Computed values

[r2SCAN] RbKAu4 in F-43m, cubic: formation energy = -0.28 eV atom⁻¹
[r2SCAN+rVV10] GaSiTe in R-3m, rhombohedral: formation energy = -0.25 eV atom⁻¹
[r2SCAN+rVV10, from the optical spectrum] LuCu in Cmcm, orthorhombic: ħω_p (Drude) = 4.33 eV
[HSEsol, of the electrons alone, at long wavelengths] MgAu2HfS4 in C2/c: refractive index anisotropy (Δn) = 0.410, refractive index = 2.569
[r2SCAN] (201)-oriented Sc3TaN4 surface in Cmmm, orthorhombic: γ_surf = 1.48 J/m²
[BSE on r2SCAN] OF2 in Aea2, orthorhombic: X-ray linear dichroism (XLD) at the fluorine K edge = 4.73 Mb, E_CBM − E_peak for the first F K-edge XANES peak (BSE) = 8.7 eV
[r2SCAN] CaGe(BO3)2 in R-3, rhombohedral: net spin moment = 0.00 Bohr magnetons per atom
[r2SCAN+U] ZnFeO2 in P-4m2, tetragonal: mean atomic volume = 12.1 Å^3/atom
[HSE06] ZrCoRuIn in F-43m, cubic: calculated band gap = 0.00 eV
[r2SCAN+U] BiFeO3 in Pna2_1, orthorhombic: mean atomic volume = 13.6 Å^3/atom [measured: BiFeO3 (R3c): volume = 12.40 Å³/atom (10 K, diffraction)]
[derived from AMSET without the carriers' screening of phonons (r2SCAN's bands fitted to HSE06's, with spin-orbit coupling), and from the phonons' Boltzmann equation (r2SCAN)] RuP4 in C2/c, temperature: 600, bands: hse06, carriers: holes, doping: 19: figure of merit zT at 600 K and optimal hole doping, with κl scaled from its 300 K value = 0.3
[r2SCAN] wolframite-type ScTaO4: static εr = 22.2